{"formula": "SnPtO4", "sg": "Cmmm", "xc": "MACE-MPA-0 (machine-learned potential)", "cell volume per atom [Å^3/atom]": 12.0}
{"formula": "InGa6As5Sb2", "sg": "Imm2", "xc": "r2SCAN+rVV10+SOC", "cell volume per atom [Å^3/atom]": 24.9}
{"formula": "Ba3GeO", "sg": "Imma", "xc": "MACE-MPA-0 (machine-learned potential)", "cell volume per atom [Å^3/atom]": 31.8}
{"formula": "CaCO3", "sg": "Imm2", "xc": "rMS-RPBEl", "cell volume per atom [Å^3/atom]": 12.8, "lab value": "CaCO3 (R-3c): volume 12.20 Å³/atom (diffraction)"}
{"formula": "RbLiTeI6", "sg": "P312", "xc": "DFT-PBEsol", "cell volume per atom [Å^3/atom]": 44.1}
{"formula": "Sn2Se3S", "sg": "Fmm2", "xc": "PET-OMAD-S (machine-learned potential)", "cell volume per atom [Å^3/atom]": 23.9}
{"formula": "Mo4PdSi5", "sg": "P4/mmm", "xc": "DFT-HSE06", "cell volume per atom [Å^3/atom]": 13.8}
{"formula": "ordered Si0.25Ge0.75O2", "sg": "P-4", "case": "-2.4% biaxial strain in the (001) plane", "xc": "rigid-ion Morse (force field)", "cell volume per atom [Å^3/atom]": 19.4}